DFT results

According to r²SCAN+rVV10, Ni6GaGe (P-6m2) has a theoretical density of 9.40 g cm⁻³, an energy relative to the most stable decomposition products of 26 meV atom⁻¹, a cohesion energy of 4.82 eV/atom and a N(EF) of 0.84 per eV per atom.
At the r²SCAN+rVV10 level, La2GeI2 (P-4m2) shows an atomic volume of 34.9 A^3/atom. When La2GeI2 (P-3m1) is measured, the volume is 37.29 Å³/atom (diffraction).
At the PBE level, PbI2 (Cmmm) shows an atomic volume of 48.3 A^3/atom. Measurements on PbI2 (R-3m) find a volume of 41.84 Å³/atom (diffraction).
At the r2SCAN level, Th2Fe15Al2 (R-3m) shows a computed VBM–CBM gap of 0.00 eV.
According to r2SCAN, Li2PtO3 (C2/m) has a formation energy from the elements of -1.50 eV/atom.
At the a study of an altermagnet's splitting in HSE06 (with r²SCAN+U's k-mesh correction) level, CoFe2O2F4 (P2_1/c) shows an average altermagnetic splitting ⟨ΔE⟩ from HSE06 of 0.036 eV.
At the r²SCAN+rVV10 level, CrSCl (I41md) shows an atomic volume of 19.6 A^3/atom.
At the r²SCAN+rVV10 level, Cs2InAsCl6 (Fm-3m) shows a computed VBM–CBM gap of 0.23 eV.
According to r2SCAN, SrCu3Mn4O12 (Im-3) has a theoretical density of 6.08 g cm⁻³, an energy relative to the most stable decomposition products of 2 meV atom⁻¹ and a cohesion energy of 4.81 eV/atom.
According to r²SCAN+U, Sr2NiOsO6 (I4/m) has a theoretical density of 7.11 g cm⁻³ and a N(EF) of 0.44 per eV per atom.
At the r2SCAN level, Eu2SiO4 (P2_1/m) shows an atomic volume of 14.6 A^3/atom. In experiments on Eu2SiO4 (Pnma), the volume is 14.10 Å³/atom (diffraction).
At the r2SCAN level, Cs2PaF7 (Pmmn) shows a theoretical density of 4.56 g cm⁻³, an energy relative to the most stable decomposition products of 28 meV atom⁻¹ and a cohesion energy of 5.13 eV/atom.
At the HSE06 level, CuGaSiSe4 (I-4) shows a computed VBM–CBM gap of 2.61 eV.
At the HSE06 level, LaYF6 (Pmn2_1) shows a computed minimum vertical gap between the valence and conduction bands of 9.74 eV.
At the r2SCAN level, NaTl2CuCl5 (C2/c) shows a formation energy from the elements of -1.20 eV/atom.
According to r2SCAN, Nb2GeC MAX phase (P63/mmc) has a formation energy from the elements of -0.60 eV/atom.
At the r2SCAN level, WF3 (R-3c) shows a formation energy from the elements of -2.20 eV/atom.
At the r²SCAN+rVV10 level, KBiTi2O6 (I4mm) shows a theoretical density of 5.82 g cm⁻³, an energy relative to the most stable decomposition products of 2 meV atom⁻¹ and a cohesion energy of 5.76 eV/atom. Experimentally, K0.5Bi0.5TiO3 (alloy, tetragonal, P4mm) has a density of 5.77 g/cm³ (ceramic, 298 K, X-ray density, powder XRD Rietveld).
At the r2SCAN level, Na2PdTe2 (Immm) shows a theoretical density of 4.93 g cm⁻³ and a cohesion energy of 2.95 eV/atom.
At the r2SCAN level, Cs2BaEuCl6 (Fm-3m) shows a magnetization M of 0.70 μ_B/atom.
According to r²SCAN+U, CoMn3O4 (Cmmm) has an atomic volume of 10.6 A^3/atom.
According to r2SCAN, La2MnRuGe2 (P4/nmm) has an atomic volume of 22.4 A^3/atom.
At the r²SCAN+rVV10 level, Cs2KAlAs2 (Ibam) shows an atomic volume of 33.6 A^3/atom.
According to r²SCAN+U, K2Ni2F9 (P-3m1) has a site magnetic moment (max.) of 0.66 μ_B, a saturation magnetic polarisation Js of 0.06 T and an energetic preference for ferromagnetism over the lowest-lying alternative ordering of 1 meV per magnetic atom.
According to PBE, BaAu2 (P6/mmm) has a magnetization M of 0.00 μ_B/atom.
At the r²SCAN+U level, NiCoF6 (P-1) shows an energetic preference for ferromagnetism over the lowest-lying alternative ordering of -51 meV per magnetic atom.
At the r²SCAN+rVV10 level, Al3H9S2O15 (R3m) shows an atomic volume of 8.2 A^3/atom.
According to HSE06, AgAuBr2 (P-42m) has a computed minimum vertical gap between the valence and conduction bands of 2.54 eV.
At the HSE06 level, SmAsTe (Pnma) (remark: 4f levels left out) shows a computed minimum vertical gap between the valence and conduction bands of 0.49 eV.
At the r²SCAN linear response level, CuMnInTe3 (Cm) shows a magnon bandwidth from linear-response theory of 12 meV, a paramagnetic Curie temperature θp from linear-response theory of -126 K and a spin-wave velocity (linear response) of 7.7 km/s.
According to r2SCAN, LaY4N5 (C2/m) has a computed minimum vertical gap between the valence and conduction bands of 0.75 eV.
According to r2SCAN, LuNi2Si (Cmcm) has an atomic volume of 14.5 A^3/atom.